DFT results

We ran r2SCAN+D3(BJ)-ATM on Hf₂SSe₂Te [Pm] and found that its mean atomic volume is 26.7 Å^3/atom. When BrClIInMg [Pmmm] is calculated with WC, the mean atomic volume is 29.4 Å^3/atom. We ran optB88-vdW on Fr4AgBr3 [Cmmm] and found that its mean atomic volume is 51.0 Å^3/atom. We ran PBEsol on cubic antiperovskite CuMn₃N (remark: not the ground state) and found that its mean atomic volume is 10.3 Å^3/atom. When LaPt₂Y [Amm2] (+1.6% isotropic strain within the (001) plane) is calculated with PBEsol, the mean atomic volume is 23.3 Å^3/atom. When HfZrTi2Ta4Ge4 [Amm2] (at 16 GPa) is calculated with HSE06, the mean atomic volume is 16.3 Å^3/atom. When AgCuGeS₂Te [Cm] (+3% isotropic strain within the (010) plane) is calculated with N12, the mean atomic volume is 23.4 Å^3/atom. We ran r²SCAN on CrIr₃ [Pm3̄m] and found that its mean atomic volume is 13.8 Å^3/atom. When InKO₈W₂ [P3̄m1] is calculated with PBEsol, the mean atomic volume is 17.9 Å^3/atom. In experiments on InKO8W2 (P-3c1), the volume is 17.56 Å³/atom (diffraction). When HfO₈Sn₃ [P4̄m2] is calculated with PBEsol, the mean atomic volume is 13.8 Å^3/atom. We ran PBEsol on AgAu₄Ti [C2/m] and found that its mean atomic volume is 16.7 Å^3/atom. When MgMoSe₄ [C2/c] is calculated with SCAN+rVV10, the mean atomic volume is 24.6 Å^3/atom. When ZrSi2O6 [P-31m] is calculated with rigid-ion Morse (force field), the mean atomic volume is 9.7 Å^3/atom. We ran r²SCAN on RbIBr2 [R-3m] and found that its mean atomic volume is 54.7 Å^3/atom. When AlLa₂Te [Cmcm] is calculated with PBEsol, the mean atomic volume is 31.0 Å^3/atom. When BaCu₂Mg₂ [I4/mmm] (uniaxial strain ∥ [001]: -0.75%) is calculated with LDA, the mean atomic volume is 21.8 Å^3/atom.